Simulation summary

Crystal  Symmetry  System  Functional  Remark  Effective mass of electrons [m0]  observed
tetragonal AlN2Y  P4/mmm, tetragonal  -  DFT-PBEsol  -  0.10  -
monoclinic CdTe5Zn4  Cm, monoclinic  -  vdW-DF-cx  -  0.08  -
triclinic Ag2B2Se3Te  P1, triclinic  -  DFT (LDA)  -  0.21  -
monoclinic AuBr2ClK4  P2/m, monoclinic  -  HLE17  -  0.83  -
monoclinic HgMgS2Se2Zn2  Cm, monoclinic  -  DFT (r2SCAN)  -  0.15  -
tetragonal Se4SnTl2Zn  I-42m, tetragonal  -  r2SCAN+SOC  -  0.41  -
monoclinic Al3In3Se2Te4  Cm, monoclinic  -  OFR2  doubtful  0.30  -
monoclinic Ba2GePbS8Sr2  Pm, monoclinic  -  DFT-PBEsol  doubtful  0.50  -
LuScH2O2Se2  Pm  -  DFT-PBEsol  -  1.18  -
orthorhombic CoMoO6Te  P2_12_12, orthorhombic  sheet, 2-layer-thick film  rVV10  not the ground state  4.96  -
tetragonal SrTiO3  I4/mcm  -  hybrid DFT (HSE06)  -  0.57  electron mass = 1.5 m_e (single crystal, quantum oscillations)
orthorhombic BaBi2MgO5  Immm, orthorhombic  -  DFT-PBEsol  -  0.33  -
Ba2CP2Br2  C2/m  -  DFT (r2SCAN)  doubtful  4.12  -
hexagonal Ga2SeTe  P6_3mc, hexagonal  sheet, 3-layer-thick film  HSE06+D3  -  0.16  -
rhombohedral Ba2Nb2O8Pb  R-3m, rhombohedral  -  DFT-PBEsol  -  0.80  -
monoclinic BiCs2LaSe4  P2/m, monoclinic  -  DFT-PBEsol  -  0.31  -